Calculated properties

wurtzite MgO (P6₃mc) was studied in rigid-ion Morse (force field), where its volume per atom equals 12.1 Å^3/atom. Measurements on MgO (Fm-3m) find a volume of 9.34 Å³/atom (300 K, diffraction).
Ag (Fm-3m) was studied in DFT (PBE), where its volume per atom equals 17.8 Å^3/atom. When it is measured, the volume is 16.87 Å³/atom (diffraction).
Ti₂NbC₂N (I4mm) was studied in r2SCAN meta-GGA, where its volume per atom equals 10.3 Å^3/atom.
wurtzite ZnO (P6₃mc) (+1% strain applied along the [0001] axis) was studied in DFT (PBEsol), where its volume per atom equals 11.9 Å^3/atom. Experiment gives unstrained ZnO (P63mc) a volume of 11.80 Å³/atom (diffraction).